When Ti2CrRuN4 in P-6m2 is calculated with HSE, the electronic DOS in a window of about ±0.2 eV centered on the Fermi energy is 0.374 states/eV per atom.
When Nb3Mo13 in Amm2 (-2.4% biaxial strain in the (001) plane) is calculated with r²SCAN, the electronic DOS in a window of about ±0.4 eV centered on the Fermi energy is 0.517 states/eV per atom, the total energy per atom referenced to zero strain is 24.13 meV atom⁻¹ and the average in-plane normal stress (+ tensile, − compressive) is -10.99 GPa.
When WSTe in F-43m is calculated with SevenNet-0 (machine-learned potential), the Hill shear modulus is 10.69 GPa, the VRH Young's modulus is 29.07 GPa, the stiffness matrix element C11 is 46.74 GPa, the stiffness matrix element C12 is 28.40 GPa, the stiffness matrix element C44 is 11.85 GPa and the Poisson's ratio (Hill) is 0.360.
We ran HSE on GdC2 in C2/c and found that its magnetization M is 2.34 Bohr magnetons per atom.
When Hg2Cd4S3Se3 in P3m1 is calculated with GGA-PBEsol (remark: doubtful: the gap is so narrow that the bands may be crossed or inverted), the computed energy band gap is 0.05 eV.
When Mg2AgO6I in R3 (R3 order with 25% unlike pairs) is calculated with SevenNet-0 (machine-learned potential), the cell volume per atom is 11.6 Å³/atom.
When Pb2CPNIBr in Pm is calculated with r²SCAN, the E_f is -0.36 eV/atom.
When monoclinic barium bismuthate in C2/m is calculated with SevenNet-l3i5 (machine-learned potential), the E_f is -1.82 eV/atom.
When MnAl (manganese aluminum) in Pm-3m (+1.5% uniaxial strain along [111], other dimensions held) is calculated with PBEsol+DMFT, the largest paramagnetic-state d-shell local moment at long times is 2.024 Bohr magnetons and the maximum instantaneous local moment of a d shell is 2.608 Bohr magnetons.
When Cs2PdF3Br in Amm2 (-0.75% biaxial strain in the (001) plane) is calculated with HSE12s, the computed minimum vertical band gap is 3.771 eV.
We ran WC on BaCrO4 (barium chromate) in I4_1/a (at 10 GPa) and found that its computed minimum vertical band gap is 2.755 eV. Experiment gives BaCrO4 (Pnma) at ambient pressure a band gap of 2.63 eV.
When full-Heusler MnCo2Sn (+2% uniaxial strain along [110]) is calculated with r²SCAN, the cell volume per atom is 13.3 Å³/atom. Measurements on unstrained MnCo2Sn (Fm-3m) find a volume of 13.57 Å³/atom (diffraction).
When W3Ir2Ni in P4/mmm is calculated with HSE03, the bulk modulus B_0 is 335 GPa.
We ran WC on La3FeO6 in Cmc2_1 (spins alternating (001) planes) and found that its magnetization M is 0.00 Bohr magnetons per atom.
When K2NaBi in P63/mmc is calculated with B3LYP, the computed energy band gap is 0.86 eV.
When Ag2CO3 in P21/m (+0.75% uniaxial strain along [100]) is calculated with GGA-PBEsol, the computed minimum vertical band gap is 1.174 eV.
We ran r²SCAN on Co2Cu3NiAl6 in Pm and found that its electronic DOS in a window of about ±0.4 eV centered on the Fermi energy is 0.365 states/eV per atom.
We ran r2SCAN+D3(BJ) on CdGePBi in I2_12_12_1 and found that its computed energy band gap is 0.00 eV.
We ran HSE on ordered In0.625Ga0.375Te in Pm (+1% biaxial strain in the (001) plane) and found that its computed energy band gap is 0.00 eV.
We ran HSE on Ge2H12B2N2 in P2_1/c (at 1 GPa) and found that its computed energy band gap is 4.72 eV.
When C8H10N2O3 in Cc (at 4 GPa) is calculated with HSE06+D3(BJ), the computed minimum vertical band gap is 3.335 eV.
We ran r2SCAN+D3(BJ) on C2H6N10S2 in P-1 (at 1.5 GPa) (remark: without LO-TO splitting) and found that its highest optical phonon frequency at Γ is 3120 1/cm.
When GaSF in Amm2 is calculated with B3PW91, the computed energy band gap is 3.79 eV.
We ran PET-MAD-S 1.6 (machine-learned potential) on In4Al2Sb3As3 in P-4m2 and found that its cell volume per atom is 29.7 Å³/atom.
When ordered AlZrTe0.5Se0.5 in P4mm is calculated with DFT-LDA, the electronic DOS in a window of about ±0.2 eV centered on the Fermi energy is 0.697 states/eV per atom.
When C10H8As3O6V in C2 is calculated with rVV10, the average electron effective mass is 1.29 m_e.
We ran GGA-PBEsol on Ba2LaRhO6 in C2/m and found that its electronic DOS in a window of about ±0.2 eV centered on the Fermi energy is 0.397 states/eV per atom, its spin polarization near the Fermi level is -90.17 % and its maximum local spin moment is 1.087 Bohr magnetons.
We ran RPA@r2SCAN on Cr3Al in Pm-3n and found that its E_f is -0.06 eV/atom.
We ran PET-OMAD-S (machine-learned potential) on Mo2Ni in I4/mcm (-0.8% biaxial strain in the (001) plane) and found that its cell volume per atom is 13.7 Å³/atom.
When In2Al4As3P3 in P3m1 (+1.5% biaxial strain in the (0001) plane) is calculated with optPBE-vdW, the computed minimum vertical band gap is 1.016 eV.
We ran r²SCAN on MoFe2Pt3 in P4/mmm (-1.6% biaxial strain in the (001) plane) and found that its electronic DOS in a window of about ±0.2 eV centered on the Fermi energy is 0.523 states/eV per atom, its spin polarization near the Fermi level is -30.74 % and its maximum local spin moment is 3.333 Bohr magnetons.
We ran HSE on Ca5PdAg4 in P4/mmm and found that its cell volume per atom is 25.5 Å³/atom.